DFT results

Calculations on Ni2CoP2O8 (P2_1) (pH: 3) with a Pourbaix diagram (r2SCAN+U, with tabulated energies of ions and oxides) yield a Pourbaix decomposition energy at pH 3 and 0.8 V of 0.16 eV/atom, a proportion of atoms other than O and H forming aqueous or gaseous species at 0.8 V and pH 3 of 100 % and a V(O-containing solid products)/V(parent) at pH 3, E = 0.8 V of 0.0.